| formula | space group | system | measured | theory | remark | result |
|---|---|---|---|---|---|---|
| rhombohedral LaAlO3 | R-3c | B substituting for Al, 1 in 8 | undoped LaAlO3 (R-3c): band gap 5.6 eV (single crystal, optical measurement) | HSE06 | - | calculated max. energy gap near E$_F$ 5.034 eV; calculated electronic gap between occupied and empty levels 5.034 eV |
| Ba3VO6 | Cmc21 | - | - | HSE06 | doubtful: a hybrid seldom loses a moment, so this one has probably kept a false state from its start | calculated max. energy gap near E$_F$ 3.623 eV; calculated electronic gap between occupied and empty levels 0.000 eV; largest local magnetic moment (spin contribution) 0.000 μB |